PET-MAD-S 1.6+D3(BJ) (machine-learned potential) predicts that LuBiO4 in I41/amd has a cell volume per atom of 14.7 Å3/atom. r²SCAN+rVV10 gives trigonal niobium tungsten molybdenum sulfide NbW2MoS8 in P3m1 (-1.2% [1-100] uniaxial strain) a cell volume per atom of 18.3 Å3/atom. HSE gives cubic copper arsenide Cu3As in Pm-3m a cell volume per atom of 24.2 Å3/atom. Experimentally, Cu3As (P-3c1) has a volume of 13.48 Å³/atom (diffraction). r²SCAN gives monoclinic intermetallic NbPt in P2/m a cell volume per atom of 16.2 Å3/atom. r²SCAN+D3(BJ) gives Mo3NbSe8 in P-6m2 a cell volume per atom of 20.7 Å3/atom. DFT-LDA predicts that VMnIrCo in Pmmm has a cell volume per atom of 11.5 Å3/atom. GGA-PBEsol predicts that orthorhombic Zr2Ru3NiSi2Ge in Amm2 has a cell volume per atom of 14.9 Å3/atom. HSE gives monoclinic AlNbO4 (-0.75% [010] uniaxial strain) a cell volume per atom of 11.6 Å3/atom. r²SCAN+rVV10 predicts that tetragonal manganese iron selenide MnFeSe2 in P-4m2 (remark: doubtful) has a cell volume per atom of 18.5 Å3/atom. PET-OMat-S (machine-learned potential) predicts that orthorhombic cesium rubidium palladium selenide CsRbPdSe2 in Imm2 has a cell volume per atom of 32.1 Å3/atom. r²SCAN predicts that tetragonal Pb4SeSTe2 in I-4 has a cell volume per atom of 42.7 Å3/atom. SevenNet-l3i5 (machine-learned potential) gives Ba2Pd4AuSb3 in P-4m2 a cell volume per atom of 24.6 Å3/atom. BLYP predicts that tetragonal palladium silver antimonide Pd2AgSb in P4/mmm has a cell volume per atom of 19.1 Å3/atom. CHGNet 0.3.0 (machine-learned potential) predicts that trigonal potassium manganese vanadium fluoride KMnVF6 in P312 (biaxially strained by -2% in the (0001) plane) has a cell volume per atom of 16.7 Å3/atom. r²SCAN+SOC predicts that HfZrTaNbSn2 in Ama2 has a cell volume per atom of 21.0 Å3/atom. r²SCAN gives orthorhombic SrCdH4F8 in F222 a cell volume per atom of 11.3 Å3/atom. GGA-PBEsol gives pre-perovskite PbTiO3 in I4/m a cell volume per atom of 14.5 Å3/atom. Experiment gives PbTiO3 (I4/m) a volume of 14.65 Å³/atom (293 K, diffraction). r²SCAN predicts that monoclinic gallium bismuth oxide GaBiO2 in C2/m has a cell volume per atom of 14.5 Å3/atom. rev-vdW-DF2 gives trigonal InGeS3 in P-31m a cell volume per atom of 22.6 Å3/atom. PET-OMat-S (machine-learned potential) predicts that BaPd2Zn5 in Immm has a cell volume per atom of 20.4 Å3/atom. GGA-PBEsol gives Si3CGe2 in P-4m2 a cell volume per atom of 16.9 Å3/atom. MACE-MPA-0 (machine-learned potential) gives MgFeC2O6 in R-3 a cell volume per atom of 9.9 Å3/atom. PET-OMAD-S (machine-learned potential) predicts that monoclinic ZnInSiN3 in Cc has a cell volume per atom of 11.8 Å3/atom. r²SCAN predicts that trigonal magnesium niobium oxide Mg3Nb6O11 in P-3m1 (biaxially strained by +1.5% in the (10-10) plane) has a cell volume per atom of 12.0 Å3/atom. In experiments on unstrained Mg3Nb6O11 (P-3m1), the volume is 11.80 Å³/atom (diffraction).